* orthorhombic ordered Zr0.5Ti0.5O2 [Cmmm, No. 65]: PBE calculated smallest direct gap 2.269 eV; vs experiment: Zr0.5Ti0.5O2 (alloy, Pbcn): band gap 3.65 eV (diffuse reflectance at room temperature)
* wurtzite GaAs [P63mc, No. 186]: revPBE wavenumber of the lowest-lying optical phonon at the Brillouin zone centre (negative if imaginary) 61.18 cm-1
* FeTeS [P21/c], -1% uniaxial strain along [010]: PBE longest Te bond length in the first coordination shell 2.739 Å, average transverse strain 0.150 %
* orthorhombic Cu2HgSiTe4 [Ama2, No. 40]: r2SCAN+D3(BJ) (remark: doubtful: it includes the strain energy of another functional's geometry) total-energy difference E − E(ordered I-42m) 30.80 meV per atom
* orthorhombic HfSnO4 [Cmmm, No. 65]: GW (G0W0 from PBE) calculated band gap 4.18 eV
* monoclinic MgInS2I [P2/m, No. 10]: PBEsol avg. NN distance at the S site (3 neighbors) 2.505 Å
* hexagonal Fe2Mo [P63/mmc, No. 194], (10-10)-plane biaxial strain: +2%: PBEsol (remark: doubtful) density of states N(E) averaged over approximately EF ± 0.4 eV 1.211 states/eV per atom, spin polarisation in the vicinity of the Fermi level 9.83 %, largest local magnetic moment (spin contribution) 1.191 Bohr magnetons, strain-induced change in total energy 13.43 meV per atom, half-trace of the in-plane stress tensor (compression negative) 9.128 GPa
* trigonal Cu2AuIn2 [P3m1, No. 156], lattice fixed to that of Ni2AuIn2: PBEsol density of states N(E) averaged over approximately EF ± 0.2 eV 0.242 states/eV per atom
* PbZnS2 [P-6m2]: LDA density of states N(E) averaged over approximately EF ± 0.2 eV 0.113 states/eV per atom
* hexagonal Y3CF5 [P-62m, No. 189]: optB88-vdW (remark: doubtful) harmonic mean of the directional hole effective masses 0.590 m0
* ZnSnO3 [C2/m], +3% uniaxial strain along [001]: HSE06@PBE calculated band gap 2.82 eV; vs experiment: ZnSnO3 (phase not stated): band gap 3.5 eV (1e+20 carriers per cm³)
* cubic ordered PbS0.5Se0.5 [Fd-3m, No. 227]: PBEsol atomic volume 27.0 A^3/atom